DFT results

According to GGA-PBEsol, Zn2SSe (space group P3m1) (-0.75% uniaxial strain along [0001]) has an average strain perpendicular to the loading direction of 0.197 %.

According to GGA-PBEsol, Sc2InN3 (space group No. 164) has a shear modulus (VRH average) of 124.6 GPa, a polycrystalline Young's modulus (Hill) of 310.1 GPa, a C11 of 400.6 GPa, a C12 of 112.6 GPa and a C13 of 102.4 GPa.

According to SevenNet-l3i5 (machine-learned potential), Nb2CN (space group No. 123) (+0.75% shear, axes [110] and [001]) has a strain energy of 0.147 meV/atom and a shear component of the stress tensor of 0.548 GPa.

According to r2SCAN+rVV10, Sn3SiC2 (space group P3m1) (+1.2% biaxial strain in the (0001) plane) has a mean density of states in a window of roughly ±0.2 eV centred on EF of 0.277 states/eV per atom, a strain energy of 4.110 meV/atom and a mean in-plane stress (negative in compression) of 2.777 GPa.

According to r²SCAN, ordered Mg0.1Cd0.1Zn0.8Se (space group No. 156) ((10-10) plane strained biaxially by +1.5%) has a directionally averaged hole effective mass (harmonic mean) of 0.497 mₑ, a strain energy of 3.277 meV/atom and a mean in-plane stress (negative in compression) of 1.571 GPa.

At the r2SCAN+rVV10 level, TlAsF6 (space group No. 148) shows a directionally averaged hole effective mass (harmonic mean) of 3.155 mₑ.

At the r²SCAN level, B2 TaMo shows a mean density of states in a window of roughly ±0.2 eV centred on EF of 0.612 states/eV per atom and a Fermi velocity averaged over the Fermi surface of 7.676 10⁵ m/s.

According to MACE-MPA-0 (machine-learned potential), In2GaAs3 (space group P3m1) has a C44 of 19.61 GPa, a ν (Hill average) of 0.316, a Vickers hardness (empirical model) of 3.335 GPa, a polycrystalline P-wave velocity of 3.968 km s⁻¹, a S-wave velocity of the polycrystalline material of 2.057 km s⁻¹ and a ΘD (elastic) of 226.3 K.

At the GGA-PBE level, HfSn2S5Se (space group P3m1) shows a computed smallest direct gap of 1.301 eV.

At the HSE06@PBE level, CdZn3O4 (space group Cm) (on the lattice of MgZn3O4) shows a computed band gap of 2.08 eV. Experiment gives CdZn3O4 (alloy, P63mc) a band gap of 2.46 eV (film, near-band-edge luminescence).

At the r²SCAN level, HfTaC2 (space group No. 123) shows a lowest ω_opt(Γ) (< 0 if imaginary) of 159.3 cm^-1.

According to GGA-PBEsol, In4AlGaAs4Sb2 (space group P3m1) (-1.6% uniaxial strain along [1-100]) has a volume of 28.3 Å³/atom.

According to PBEsol0, wurtzite ZnS has a computed smallest direct gap of 4.004 eV. In experiments on it, the band gap is 3.91 eV (2H, 2 K, gap at Gamma).

According to DFT-LDA, MoOs2Al (space group No. 225) (same cell size and shape as MoFe2Al) has a mean density of states in a window of roughly ±0.2 eV centred on EF of 0.419 states/eV per atom and a Fermi velocity averaged over the Fermi surface of 4.713 10⁵ m/s.

According to SevenNet-0+D3(BJ) (machine-learned potential), ordered In0.5Al0.5As0.5Sb0.5 (space group No. 25) (+1.5% biaxial strain in (100), no Poisson relaxation) (remark: without LO-TO splitting) has a top zone-centre optical mode of 306 cm^-1.

According to GGA-PBE, NaCrMoS4 (space group No. 10) (remark: doubtful) has a magnetization M of 0.22 μB/atom.